First-principles data

At the CHGNet 0.3.0+D3(BJ) (machine-learned potential) level, tetragonal BeGe2MgP4 (I-4, #82) shows a volume of 19 Å³ per atom.
At the r²SCAN level, monoclinic Bi2Mg2O7 (C2/m, #12) shows a volume of 15 Å³ per atom.
In experiments on NbNO (P21/c), the volume is 10.65 Å³/atom (diffraction). According to r2SCAN+D3(BJ), baddeleyite-type NbNO (P21/c) has a volume of 11 Å³ per atom.
When LiSbSr (Pnma) is measured, the volume is 27.29 Å³/atom (diffraction). According to PET-OMat-S (machine-learned potential), hexagonal LiSbSr (P-6m2, #187) has a volume of 29 Å³ per atom.
At the HSE level, stannite Ag2S4SnZn (+0.5% isotropic strain within the (001) plane) shows a volume of 23 Å³ per atom.
At the GGA-PBEsol level, cubic Cs2O6RuSr (Fm-3m, #225) shows a volume of 16 Å³ per atom.
At the vdW-DF2 level, Li2TaNbO6 (Amm2) shows a volume of 15 Å³ per atom.
At the GGA-PBEsol level, monoclinic GaP4Sb3 (Pm, #6) shows a volume of 25 Å³ per atom.
According to OFR2, orthorhombic Al9Nb2W (Fmmm, #69) has a volume of 15 Å³ per atom.
According to r²SCAN, cubic CuNb3 (Pm-3n, #223) has a volume of 17 Å³ per atom.
When Cl6Cs2Ti (Fm-3m) is measured, the volume is 29.64 Å³/atom (diffraction). At the GGA-PBEsol level, cubic Cl6Cs2Ti (Fm-3m, #225) shows a volume of 29 Å³ per atom.
At the r²SCAN level, SnGeSi4 (P3m1) (+0.8% uniaxial strain along [0001]) shows a volume of 23 Å³ per atom.
At the rMS-RPBEl level, Ba3Ca (Fm-3m) shows a volume of 62 Å³ per atom.
In the lab, InLa3S6 (P21212) shows a volume of 24.05 Å³/atom (diffraction). According to SCAN+rVV10, rhombohedral InLa3S6 (R3, #146) has a volume of 27 Å³ per atom.
According to r²SCAN, tetragonal CaCl8Sr3 (I4/mmm, #139) has a volume of 28 Å³ per atom.
At the r²SCAN level, tetragonal Al5AsN2P2 (I-4m2, #119) (at 1.5 GPa) shows a volume of 16 Å³ per atom.
According to MACE-MPA-0 (machine-learned potential), tetragonal GaPtScTi (P4mm, #99) has a volume of 17 Å³ per atom.
At the HSE level, rhombohedral GaInPSb (R3m, #160) (under uniaxial strain of +3.6% in the [0001] direction) shows a volume of 28 Å³ per atom.
At the PET-OMAD-S (machine-learned potential) level, tetragonal I3KLi2 (P-4m2, #115) (at 4 GPa) shows a volume of 28 Å³ per atom.
According to r²SCAN, tetragonal FeMn2Ti3 (P4/mmm, #123) (remark: doubtful) has a volume of 14 Å³ per atom.
According to r2SCAN+D3(BJ), monoclinic HfNbSe4 (P2/m, #10) has a volume of 23 Å³ per atom.
At the HSE level, cubic Ni5Ta (F-43m, #216) (under uniaxial strain of +2.4% in the [111] direction) shows a volume of 12 Å³ per atom.
According to HSE, monoclinic Bi2F8Hg (C2/m, #12) has a volume of 17 Å³ per atom.
At the PET-OMAD-S (machine-learned potential) level, MgTaGe (P4/nmm) shows a volume of 18 Å³ per atom.